Calculated properties

| Crystal | Space group | Case | Functional | Remark | Result | experimental value |
|---|---|---|---|---|---|---|
| PtHg2 | P4/mmm, #123 | - | DFT-PBEsol | - | volume per atom 21.8 Å3/atom | volume 21.33 Å³/atom (diffraction) |
| MgV2O5 | Cmcm | temperature: 300 | Boltzmann equation in PET-OMat, on a structure that the potential relaxed and DFT didn't | - | average lattice thermal conductivity at room temperature from the Boltzmann transport equation with a machine-learned potential 4.87 W/m-K; lattice thermal conductivity along the most conductive direction at room temperature from the Boltzmann transport equation with a machine-learned potential 6.14 W/m-K; MLIP-BTE phonon thermal conductivity at room temperature, minimised over all directions 3.21 W/m-K; ratio of largest to smallest principal lattice thermal conductivity at room temperature from the phonon Boltzmann equation with a machine-learnt potential 1.91; orientation-averaged phonon thermal conductivity at room temperature excluding phonon-isotope scattering (BTE with MLIP force constants) 4.88 W/m-K; phonon ⟨Γ/ω⟩ at room temperature (MLIP, BTE) 2.89 % | - |
| PrNdTe2 | P-3m1 | - | r2SCAN+rVV10 | 4f moments left out | net magnetization 0.00 μB per atom | - |
| Sr2CuTaO6 | C2/m | - | r2SCAN+U with independent particles and r2SCAN+U's gap, where absorption reaches 1 per μm | by direct transitions alone, 0.13 eV above the indirect gap | photon energy at α = 1 × 10⁴ cm⁻¹ 1.40 eV | - |
| Ba4ZnGaN4 | Cmmm, #65 | - | optB86b-vdW | - | ΔE_f -0.61 eV/atom | - |
| Sc2Tc3Ni | P63/mmc, #194 | - | DFT-r2SCAN | - | bulk modulus 184 GPa | - |
| Pb3SnGe4Te8 | R3m, #160 | - | r2SCAN+rVV10 | - | minimum optical vibrational frequency 34 cm-1; highest phonon frequency at Γ with the non-analytical term correction 156 cm-1 | - |
| VCrGa2 | I4/mmm | - | DFT-PBEsol | - | crystal density 7.55 g cm⁻³; ΔE vs. competing phases 162 meV/atom; electronic DOS g(E_F) 0.78 per eV per atom | - |
| Rh5Si3 | Pbam, #55 | - | DFT-r2SCAN | - | shear modulus μ 82 GPa; E 217 GPa | - |
| Hf4Ta3Mo4Os | Amm2, #38 | - | DFT-r2SCAN | - | bulk modulus 201 GPa | - |
| SbTe2 | P-3m1, #164 | (20-21) facet | r2SCAN+rVV10 | perhaps lowered by a distortion | γ_surf 0.26 J/m² | - |
| Na2CdBr4 | Cmmm, #65 | - | DD-r2SCANH with spin-orbit coupling | - | computed electronic band gap 5.86 eV | - |
| GaV3O9 | C2/c, #15 | - | DFT-HSE06 | - | computed min. direct gap 3.99 eV | - |
| Nb3S4 | P63/m, #176 | spin-orbit: if heavy | DFT-r2SCAN | - | logarithmic average phonon frequency ω_log in r2SCAN, including any spin-orbit correction 18.9 meV; clean-limit λ_L (r2SCAN, SOC-corrected where applicable) 157 nm; clean-limit coherence length (r2SCAN, with any SOC correction) 18 nm; relative width of the superconducting gap distribution on the Fermi surface in r2SCAN, with any spin-orbit coupling correction 59 %; λ⟨ω²⟩ (r2SCAN, with any SOC correction) 446 meV² | - |
| CuCdAlTe3 | Cm, #8 | - | r2SCAN+rVV10 | - | shear modulus μ 21 GPa; E 56 GPa | - |
| C40 TaSi2 | P6422, #181 | (11-22) facet | DFT-r2SCAN | - | γ_surf 2.29 J/m² | - |
| ZrNbC2 | P-3m1, #164 | - | DFT-r2SCAN | - | volume per atom 12.1 Å3/atom | - |
| Ti2InC | P63/mmc | - | DFT-r2SCAN | - | crystal density 6.16 g cm⁻³; ΔE vs. competing phases -42 meV/atom; E_coh 5.64 eV/atom; electronic DOS g(E_F) 0.28 per eV per atom | density 6.19 g/cm³ (X-ray diffraction) |
| LiNbRhIn | F-43m, #216 | carriers: holes | a thermal average over PBEsol's bands (fitted to HSE06's, with spin-orbit coupling) | - | conductivity effective mass of holes from the HSE06 band structure 0.377 m_0 | - |
| Ni2FeO3 | Immm, #71 | - | DFT-r2SCAN | - | crystal density 6.56 g cm⁻³; ΔE vs. competing phases 138 meV/atom; E_coh 4.92 eV/atom | - |
| Ba3Cu26O16 | C222 | - | r2SCAN+U | - | ΔE_f -0.88 eV/atom | - |
| RbKPdP2 | Cmcm | (010) surface | r2SCAN+rVV10 | - | γ_surf 0.39 J/m² | - |
| Be4O3(SeO4) | P1, #1 | - | DFT-r2SCAN | - | crystal density 3.01 g cm⁻³; ΔE vs. competing phases 90 meV/atom; E_coh 5.25 eV/atom | - |
| Rh8ZnSi3 | Pm, #6 | - | DFT-r2SCAN | - | bulk modulus 237 GPa | - |
| MgRhIn | Fdd2, #43 | (111) facet | DFT-r2SCAN | - | γ_surf 1.12 J/m² | - |
| ramsdellite TiO2 | Pnma, #62 | - | B3LYP | without LO-TO splitting | highest phonon wavenumber at q = 0 (without LO–TO splitting) 868 cm-1 | TiO2 (P42/mnm): highest zone-centre phonon 828 cm⁻¹ (300 K, polarised Raman) |
| LaCu3O4 | Pm-3n, #223 | double counting: following, bands: r2scan, kelvin: 600 | r2SCAN+DMFT at 600 K | with mostly assumed scattering | S²σ (paramagnetic, DMFT, T = 600 K) 0.0 μW/(cm K²); paramagnetic-state electron thermal conductivity at 600 K from dynamical mean-field theory 10.7 W/m-K | - |
| Ag4Au4Cd | I4/mmm, #139 | - | DFT-r2SCAN | - | net magnetization 0.00 μB per atom | - |
| Al3Ti5N9H2 | R3m, #160 | - | DFT-r2SCAN | - | ΔE_f -1.54 eV/atom | - |
| Ba4Y3AgAl4O15 | P3m1, #156 | temperature: 300, mass of: Ag, mass: 23.0 | Boltzmann equation in r2SCAN, with Ag's mass set to 23 | - | r2SCAN Boltzmann-transport lattice thermal conductivity κ_lat at room temperature, averaged over x, y and z, with the mass of one element artificially changed 1.24 W/m-K; largest principal value of the r2SCAN BTE lattice thermal conductivity tensor at room temperature with the mass of one element artificially altered 1.55 W/m-K; minimum over directions of the lattice thermal conductivity κ_l at room temperature from r2SCAN Boltzmann transport with mass substitution on one element 1.08 W/m-K; lattice thermal conductivity anisotropy κ_max/κ_min at room temperature with one element's mass changed (BTE, r2SCAN) 1.44; mean phonon thermal conductivity of the isotopically pure crystal at room temperature from the Boltzmann transport equation in r2SCAN, with the mass of one element altered 1.24 W/m-K; mean phonon Γ/ω at room temperature (r2SCAN BTE, atomic mass of one species altered) 5.39 % | - |
| CoRhIrS4 | Imma, #74 | - | r2SCAN+rVV10 | - | bulk modulus 111 GPa | - |
| RuAsSe | P21/c, #14 | - | r2SCAN+rVV10 | - | bulk modulus 149 GPa | - |